{"formula": "breithauptite (NiSb)", "xc": "GGA-PBEsol", "ΔEf [eV per atom]": -0.18, "lab value": "formation enthalpy -66 kJ/mol (298 K, thermochemical tables)"}
{"formula": "BaZn2F6", "sg": "P-3m1", "xc": "GGA-PBEsol", "ΔEf [eV per atom]": -2.66}